| Formula | Symmetry | Case | Theory | Remark | Cell volume per atom [Å³ per atom] | experiment |
|---|---|---|---|---|---|---|
| NbLi$_3$S$_4$ | No. 215 | +1.5% biaxial strain in the (001) plane | optB88-vdW | - | 27.7 | - |
| TaAlO$_4$ | No. 119 | - | MACE-MPA-0 (machine-learned potential) | - | 11.8 | TaAlO4 (C2/m): volume = 11.73 Å³/atom (diffraction) |
| KF | Fm-3m | +2% uniaxial strain along [001] | r2SCAN+D3(BJ)-ATM | - | 18.8 | unstrained KF (Fm-3m): volume = 19.11 Å³/atom (diffraction) |
| Fe3CoNi3 | Imm2 | - | DFT-PBEsol | - | 10.7 | - |
| Sn$_7$Si$_5$ | No. 156 | at 1.5 GPa | DFT-PBEsol | - | 27.2 | - |
| Sn$_3$Ag | No. 221 | - | DFT-r2SCAN | - | 24.8 | - |
| Mo$_3$WN$_4$ | No. 43 | - | MACE-MPA-0 (machine-learned potential) | - | 9.9 | - |
| SnZr$_2$HfS$_8$ | No. 12 | -3% biaxial strain in the (001) plane | DFT-PBE | - | 22.9 | - |
| Sn$_2$LaNaO$_6$ | No. 121 | -1% biaxial strain in the (110) plane | MACE-MPA-0 (machine-learned potential) | - | 13.1 | - |
| InAl$_2$GaO$_6$ | No. 8 | +2% biaxial strain in the (001) plane | MACE-MPA-0 (machine-learned potential) | - | 11.2 | - |
| Re$_2$KS$_6$ | No. 227 | at 8 GPa | DFT-PBE | - | 21.8 | - |
| α-quartz SiO$_2$ | No. 154 | - | DFT-r2SCAN | - | 12.7 | volume = 12.58 Å³/atom (diffraction) |
| ZnCd$_2$Te$_3$ | No. 156 | - | DFT-r2SCAN | - | 32.7 | - |
| GaInSe$_2$ | No. 156 | -1.5% uniaxial strain along [11-20] | PBEsol+D3(BJ) | - | 25.1 | - |
| B20 CoSi | P213 | - | GFN1-xTB (tight binding) | - | 11.5 | - |
| NbW3Se8 | Pm | - | rev-vdW-DF2 | - | 21.1 | - |
| Ti$_4$ZrHfN$_6$ | No. 156 | - | DFT-PBEsol | - | 10.1 | - |
| AlB$_5$N$_6$ | No. 38 | - | PBE+D3 | - | 10.1 | - |
| GaLiAsCl | No. 24 | at 1.5 GPa | RPBE | - | 23.8 | - |
| L12 MnPt3 | Pm-3m | - | DFT (LDA) | - | 14.1 | volume = 14.83 Å³/atom (diffraction) |
| Mg2AuAg | Fm-3m | -3% biaxial strain in the (111) plane | DFT-PBE | - | 17.5 | - |
| AgLi5AlSn | R3m | -2.4% uniaxial strain along [0001] | PET-OMAD-S (machine-learned potential) | - | 16.3 | - |
| Nb$_2$CN | No. 166 | +0.75% biaxial strain in the (10-10) plane | DFT-PBEsol | - | 10.9 | - |
| TiWO$_4$ | No. 65 | - | PET-OMat-S (machine-learned potential) | doubtful: it relaxed to a cell whose proportions differ from the given one's by over 8% | 11.5 | - |
| SnCd$_2$SiN$_4$ | No. 7 | - | MACE-MPA-0 (machine-learned potential) | - | 14.1 | - |
| Al$_2$GaIn$_2$As$_5$ | No. 160 | - | DFT-PBEsol | - | 24.9 | - |
| ZnCd$_2$N$_2$ | No. 139 | -0.75% uniaxial strain along [110] | DFT-PBEsol | - | 14.4 | - |
| HfGeSi$_2$O$_8$ | No. 44 | at 20 GPa | DFT-PBEsol | - | 8.9 | - |
| SiGe | P3m1 | - | GFN1-xTB (tight binding) | - | 23.1 | - |
| GaInNSb | No. 160 | - | MACE-MPA-0 (machine-learned potential) | - | 22.2 | - |
| NbTa$_2$PS$_{10}$ | No. 25 | - | DFT-PBEsol | - | 21.5 | - |
| PtPdSi2 | Pmn21 | +1% uniaxial strain along [100] | MACE-MPA-0 (machine-learned potential) | - | 15.0 | - |